Simulation summary

crystal	space group	lab value	functional	formation energy [eV/atom]
CaYPd₂	No. 123	-	PET-OMat-S (machine-learned potential)	-0.81
In₂AsBi	No. 122	-	r2SCAN	-0.22
Ir₂CuAgAl₄	No. 21	-	r2SCAN-L	-0.60
Nb4N4S3O	P1	-	LDA	-1.25
YTiNi₄Ga₂	No. 187	-	SOGGA	-0.54
RbLiZnS₂	No. 15	-	PBEsol	-1.13
LiAgRuH₆	No. 187	-	RPA@r2SCAN	0.31
yttrium scandate (YScO₃)	No. 161	-	PBEsol	-3.62
barium zirconate (BaZrO₃)	No. 65	BaZrO3 (Pm-3m): formation enthalpy -1780 kJ/mol (298 K, Barin's thermochemical tables)	HSE06	-3.31
LaSc4P4As	Imm2	-	PBEsol	-1.46
barium phosphide (Ba₃P₂)	No. 164	Ba3P2 (phase not stated): formation enthalpy -118 kcal/mol, or -1.02 eV/atom (298 K)	r2SCAN	-1.21
CaScCu2Si2	P-3m1	-	r2SCAN+SOC	-0.58